Simulation summary

K₂Na₂Te₄Ti (C222) (ε_biax = +2% in the (100) plane) was studied in DFT-HSE06, where its calculated energy gap equals 2.26 eV.
Experimentally, unstrained Cd (P63/mmc) has a band gap of 0 eV (a metal, no gap). hcp Cd (P63/mmc) (-1.5% uniaxial strain along [11-20]) was studied in rSCAN, where its calculated energy gap equals 0.00 eV.
In the lab, O2SrZn (Pnma) shows a band gap of 3.95 eV (nanostructure, optical absorption edge). Within DFT-r2SCAN, O₂SrZn (Cmcm) (constrained to the BaZnO₂ lattice) is found to have a calculated energy gap of 2.13 eV.
BaNbO₆Ta (Cm) (ε_[001] = +0.75%, uniaxial) was studied in RS-DDH, where its calculated energy gap equals 6.06 eV.